First-principles data

formula; space group; observed; method; remark; result
NbPt5Cu2; I4/mmm; -; HSE06; doubtful: the average over energy may be far from the value at the Fermi level itself, and can even change the other way; electronic density of states near the Fermi level (within about 0.2 eV) 0.274 states/eV per atom
C6H6B2F2O4; P-1; volume = 9.34 Å³/atom (100 K, diffraction); HSE06+D3; -; volume 9.4 A^3/atom